First-principles data

Y₂Al₃In₃N₈ [Cmm2] by PBE → average ε_∞ 6.670
YGaAlN₃ [P2₁] by PBEsol → average ε_∞ 5.871, static refractive index n(0) averaged over directions 2.423
Cu₃TaSe₄ [P4̄3m] by PBEsol → average ε_∞ 7.426, static refractive index n(0) averaged over directions 2.725, linear birefringence (e-ray index minus o-ray index) 0.000
BaSrF₄ [P4/mmm] by PBEsol → average ε_∞ 2.357, static refractive index n(0) averaged over directions 1.535, linear birefringence (e-ray index minus o-ray index) 0.002
Al₂PAs [R3m] by revPBE → average ε_∞ 8.575
YSc3Al2N6 [C2] by PBE → average ε_∞ 9.081
Al₄As₃P [P4̄3m] by PBEsol (remark: doubtful) → average ε_∞ 9.196, static refractive index n(0) averaged over directions 3.033
Li₂ClF [P4/mmm] by r²SCAN → average ε_∞ 2.439, static refractive index n(0) averaged over directions 1.562, linear birefringence (e-ray index minus o-ray index) -0.035
MgSnO2 [P21/m] by PBE → average ε_∞ 4.784, static refractive index n(0) averaged over directions 2.187
SnPbZrTiO₆ [Pmm2] by PBE → average ε_∞ 6.141, static refractive index n(0) averaged over directions 2.478
Sc₂InGaO₆ [R3] by PBEsol → average ε_∞ 4.769, static refractive index n(0) averaged over directions 2.184, linear birefringence (e-ray index minus o-ray index) -0.058
Na3LiH8N4 [C2] by PBEsol → average ε_∞ 2.602, static refractive index n(0) averaged over directions 1.613
high-temperature tetragonal NbPO₅ by PBEsol → average ε_∞ 4.189, static refractive index n(0) averaged over directions 2.047, linear birefringence (e-ray index minus o-ray index) -0.025
rock-salt LiBr [Fm3̄m] by PBEsol → average ε_∞ 3.573, static refractive index n(0) averaged over directions 1.890, linear birefringence (e-ray index minus o-ray index) 0.000 [experimental value: electronic permittivity = 3.17, refractive index = 1.781 (cubic, at 750 nm)]
vacancy-ordered double perovskite Rb₂PtCl₆ by PBE → average ε_∞ 3.048, static refractive index n(0) averaged over directions 1.746, linear birefringence (e-ray index minus o-ray index) 0.000 [experimental value: refractive index = 1.817 (powder, at 589 nm, grain immersion in white light)]
HfZrTiSiO₈ [I4̄m2] by PBE → average ε_∞ 4.588, static refractive index n(0) averaged over directions 2.142, linear birefringence (e-ray index minus o-ray index) 0.152